[HISS] Cs1 H1 Se1 [P2_1/m]: calculated minimum direct band gap = 4.068 eV, mh* (harmonic average over directions) = 1.074 m0
[WC] Cu1 Pd2 Sn1 [Pmmm]: N(E) within ~0.4 eV of EF = 0.469 states/eV per atom
[HSE06] Ruddlesden–Popper Sr3Ti2O7, -4.5% biaxial strain in the (110) plane, other dimensions held: calculated bandgap energy = 3.49 eV [experiment: unstrained Sr3Ti2O7 (I4/mmm): band gap = 3.44 eV (powder, 295 K, diffuse reflectance)]
[PBEsol] Cd6 S2 Se1 Te3 [P3m1], -1% uniaxial strain along [0001]: atomic volume = 29.8 Å3/atom